DFT results

Q: What does r²SCAN give for a nanosheet of SnHfS₂Se₂ (remark: doubtful)?
A: The density of states within about 0.4 eV of the Fermi level is 0.072 states/eV per atom.

Task: estimate the PW91 result for niobium zirconium titanium silicide (NbZr₂TiSi₄) [Pm].
Answer: density of states within about 0.4 eV of the Fermi level 0.436 states/eV per atom

Task: estimate the r2SCAN+rVV10 result for a sheet of InTe [P63/mmc] (1 layer).
Answer: energy of formation -0.4 eV/atom

Task: estimate the LAK result for a neutral C-on-N antisite defect in Ti₂Hf₂C₃N [R3m] (32-site supercell, all Δμ = 0 relative to the elemental phases) (remark: doubtful: it includes the strain energy of another functional's geometry).
Answer: defect formation energy 1.9 eV

Task: estimate the HSE06@PBE result for the (10-10) surface of MgTe [P63mc] (3.9 Å film).
Answer: calculated band gap 3.6 eV
In the lab, bulk MgTe (F-43m) shows a band gap of 3.6 eV.

Q: What does r²SCAN give for the (110) surface of cesium yttrium silver fluoride (Cs₂YAgF₆) [Fm3̄m] (13.3 Å thick film)?
A: The electron affinity is 2.8 eV.

Task: estimate the PBE0 result for Si₂GeS₆ [C2] (remark: doubtful: it includes the strain energy of another functional's geometry).
Answer: energy of mixing from SiS2 and GeS2 in the P3221 structure -2.504 meV/atom

Task: estimate the GGA-PBEsol result for a neutral Cl interstitial in Y2PCl3 [P4/mmm] (24-atom cell).
Answer: density of states within about 0.4 eV of the Fermi level 0.154 states/eV per atom

Q: What does PET-OMAD-S (machine-learned potential) give for molybdenum tungsten oxide (MoW₂O₉) [P3̄m1]?
A: The volume is 14 Å³/atom.

Q: What does GGA-PBE give for the (100) surface of Ga₆P₅As [C2] (5.9 Å thick film)?
A: The electron affinity is 4.9 eV.

Task: estimate the MACE-MPA-0 (machine-learned potential) result for ordered Hf₀.₅Ti₀.₅O₂ [P2₁2₁2].
Answer: volume 11 Å³/atom

Task: estimate the GGA-PBEsol result for Co substituting for Ni (site 5 of 8) in Ni8GeSi3 [Pm] (1 in 16).
Answer: substitution energy 0.1 eV

Q: What does TPSS give for Sb on the Ge site (site 3 of 4) in ordered PtGe₀.₅Si₀.₅ [Pm] (12.5% Sb-doped)?
A: The density of states within about 0.4 eV of the Fermi level is 0.292 states/eV per atom.

Q: What does PET-OMat-S (machine-learned potential) give for titanium vanadium silicide (TiVSi₄) [P2/c]?
A: The energy of formation is -0.5 eV/atom.

Q: What does WC give for Pb₃GeSn₂ [P3m1] (remark: doubtful: it includes the strain energy of another functional's geometry)?
A: The energy of formation is 0.2 eV/atom.

Task: estimate the r²SCAN result for the (010) surface of ZrGeO₄ [Cmmm] (13.4 Å thick film).
Answer: surface energy 1.2 J/m2

Task: estimate the DFT-LDA result for a neutral Se vacancy in CaSeO4 [I41/a] (24-atom cell, from the pure elements) (remark: doubtful: it includes the strain energy of another functional's geometry).
Answer: defect formation energy 4.5 eV

Q: What does HSE06@PBE give for the (11-20) surface of GaAl2PAs2 [P3m1] (4.0 Å film)?
A: The calculated smallest direct gap is 2.753 eV.

Q: What does GGA-PBE give for Na₄SeO₅ [P1̄]?
A: The volume is 13 Å³/atom.

Q: What does GGA-PBEsol give for the (11-20) surface of GaAl3Sb4 [R3m] (4.4 Å film)?
A: The ionization energy is 5.1 eV.

Task: estimate the GGA-PBEsol result for the (100) surface of MnP-type IrSi (5.5 Å thick film).
Answer: work function 5.3 eV
When IrSi (Pnma) is measured, the work function is 5.08 eV (photoemission in UHV).

Task: estimate the GGA-PBE result for a neutral C vacancy (site 4 of 5) in TiSi4C5 [R3m] (40-atom cell) (remark: doubtful: the moment doesn't fit the electron count, so bands are partly filled on this k-mesh).
Answer: net spin moment of the cell 1.125 μB and largest spin moment on one atom 0.188 μB

Task: estimate the GGA-PBEsol result for tungsten boride (WB₄) [Immm] (at a (001) biaxial strain of +1.5%).
Answer: lattice constant a 3.002 Å, lattice constant b 5.026 Å and lattice constant c 5.754 Å

Q: What does r²SCAN give for Ga on the Si site (site 1 of 2) in TaSiC₂ [P3m1] (site fraction 1/8)?
A: The density of states within about 0.4 eV of the Fermi level is 0.178 states/eV per atom.

Q: What does r²SCAN give for the (010) surface of ZrO2 [Pca21] (15.2 Å film)?
A: The surface energy is 1.9 J/m2.
When ZrO2 (monoclinic, P21/c) is measured, the mean surface energy is 2.9 J/m² (surface enthalpy, hydrated surface, averaged over facets, calorimetry on nanoparticles).

Q: What does GGA-PBE give for a thin (112̄0)-oriented layer of molybdenum carbide (MoC) (t ≈ 7 Å, outermost C atoms replaced with P)?
A: The work function is 4.5 eV.

Task: estimate the revTPSS result for S on the N site (site 5 of 5) in W₂Ta₄CN₅ [Pm] (site fraction 1/10).
Answer: density of states within about 0.4 eV of the Fermi level 0.327 states/eV per atom

Task: estimate the GGA-PBEsol result for a neutral Ir-on-Si antisite defect (5-fold site) in lanthanum iridium silicide (LaIrSi₃) [I4mm] (25 atoms per supercell).
Answer: density of states within about 0.4 eV of the Fermi level 0.345 states/eV per atom

Task: estimate the GGA-PBE result for the (100) surface of InAg3 [I4/mmm] (6.3 Å film) (remark: doubtful: the k-mesh, or the interpolation on it, may be too coarse).
Answer: density of states within about 0.2 eV of the Fermi level 0.269 states/eV per atom

Q: What does PBEsol+U+D3 give for the (0001) surface of AgCu3O2 [R-3m] (6.1 Å film)?
A: The electron affinity is 4.6 eV.

Q: What does PW91 give for the (110) surface of half-Heusler BiNiY (13.5 Å thick film) (remark: doubtful: it includes the strain energy of another functional's geometry)?
A: The surface energy is 1.1 J/m2.

Q: What does PBE+D3 give for Cu on the Mg site in magnesium cadmium zinc oxide (MgCdZnO₃) [P3m1] (doped at 1 in 4, biaxially strained by -1% in the (0001) plane) (remark: doubtful: the cell's symmetry or starting geometry may have kept it from a lower structure)?
A: The calculated gap between filled and empty levels is 0.000 eV.